Simulation summary

ordered Mg₀.₅Cd₀.₅S [P3m1], (112̄0) surface plane, 8.2 Å thick film by HSE06@PBE -> ionisation energy 7.02 eV
In2O3 [Pbcn], (100) surface, 12.0 Å film by DFT-PBEsol -> ionisation energy 5.92 eV [observed: In2O3 (Ia-3): ionisation energy 8.15 eV]
Cd2AsCl [R3m], (11-20) surface, 8.8 Å film by DFT-PBEsol -> ionisation energy 5.22 eV
HfPtS₂Se₂ [Pm], nanosheet, 1 layer thick by r2SCAN+D3(BJ) (remark: doubtful) -> ionisation energy 6.01 eV
GeS, nanosheet by DFT-PBE -> ionisation energy 5.05 eV
ordered W₀.₅Mo₀.₅Se₀.₅S₀.₅Te, nanosheet by revPBE (remark: doubtful) -> ionisation energy 5.42 eV
Ga₂AlPAs₂ [I4̄m2], (100) surface plane, 5.9 Å thick film by PW91 -> ionisation energy 5.25 eV
GeSiO4 [Cmmm], (010) surface, 6.2 Å film by PBE+D3 -> ionisation energy 7.96 eV
ordered PbSe₀.₆₂₅S₀.₃₇₅, nanosheet by DFT-PBE (remark: doubtful) -> ionisation energy 6.54 eV
InAl₂AsSb₂ [Cm], (010) surface plane, 6.6 Å thick film by DFT-PBE -> ionisation energy 4.88 eV
rutile SnO₂ [P4₂/mnm], (100) surface plane, 7.2 Å thick film by DFT-r2SCAN -> ionisation energy 8.34 eV [observed: SnO2 (P42/mnm): ionisation energy 8.6 eV]
Ag2Cu3Cl4Br [R3m], (11-20) surface, 3.9 Å film by DFT-PBE -> ionisation energy 4.84 eV
tetragonal LaVO₄, (110) surface plane, 7.9 Å thick film by DFT-HSE06 -> ionisation energy 8.11 eV
MgSe, (11-20) film, about 8 Å thick, with S for the outermost Se by PW91 -> ionisation energy 6.48 eV
zinc-blende GaP, (110) surface plane, 3.8 Å thick film by PBE+D4 -> ionisation energy 5.58 eV [observed: ionisation energy 5.98 eV (single crystal, (110) face, 1x1 surface)]
YScAlN3 [P3m1], (11-20) surface, 9.5 Å film by DFT-HSE06 -> ionisation energy 3.75 eV
ordered HgS₀.₅Te₀.₅ [R3m], (112̄0) surface plane, 6.5 Å thick film by DFT (LDA) -> ionisation energy 5.34 eV
galena (PbS) [Fm3̄m], (110) surface plane, 8.3 Å thick film by DFT (LDA) -> ionisation energy 4.70 eV [observed: PbS (Fm-3m): ionisation energy 5 eV (photoemission threshold)]
ordered In₀.₅Ga₀.₅P₀.₅As₀.₅ [P3m1], (112̄0) surface plane, 4.1 Å thick film by DFT-PBE -> ionisation energy 5.51 eV
low quartz (SiO₂), (0001) surface plane, 9.1 Å thick film by DFT-PBEsol -> ionisation energy 8.40 eV [observed: SiO2 (amorphous): ionisation energy 9.4 eV]
KNaTe [Pnma], (001) surface plane, 9.4 Å thick film by PBE+D4 -> ionisation energy 3.51 eV
AlBAs2 [R3m], (11-20) surface, 9.1 Å film by LAK -> ionisation energy 5.15 eV
SnPtSSe₃ [Pm], nanosheet, 2L by DFT-PBE (remark: doubtful) -> ionisation energy 5.46 eV
Hf₂ZrS₆ [C2/m], nanosheet, 2L by DFT-PBE -> ionisation energy 6.44 eV
rutile TiO₂, (100) surface plane, 11.6 Å thick film by DFT-PBE -> ionisation energy 7.61 eV [observed: TiO2 (P42/mnm): ionisation energy 7.36 eV (single crystal, (001) face, photoelectron spectroscopy)]
ZrGeO4 [I-4m2], (100) surface, 7.7 Å film by HSEsol -> ionisation energy 7.90 eV
BiTeI [P6₃mc], nanosheet, 1 layer thick by PBE0@PBE (remark: doubtful) -> ionisation energy 6.30 eV
ordered InTe₀.₅S₀.₅, nanosheet by PBE0@PBE (remark: doubtful) -> ionisation energy 6.36 eV
beta-GaSe, nanosheet, 1 layer thick by PBE+D3(BJ) -> ionisation energy 5.83 eV [observed: GaSe (P-6m2): ionisation energy 5.4 eV (ultraviolet photoemission in ultrahigh vacuum)]
C [Fd-3m], (111) surface, 14.4 Å film, hydrogen-capped by RPBE+D3 -> ionisation energy 3.40 eV
ordered Hf₀.₅Ti₀.₅O₂ [P2₁], (100) surface plane, 9.7 Å thick film by DFT-PBEsol -> ionisation energy 7.31 eV
Al₂CO [P6̄m2], (112̄0) surface plane, 8.6 Å thick film by r2SCAN+rVV10 -> ionisation energy 5.30 eV